Computed values

AgGaTe2 [Pmc2_1, orthorhombic]; DFT-HSE06; theoretical minimum direct band gap 0.68 eV; theoretical density 5.78 g/cm³ [experiment: AgGaTe2 (I-42d): band gap = 1.32 eV; AgGaTe2 (chalcopyrite, I-42d): density = 6.05 g/cm³ (X-ray)]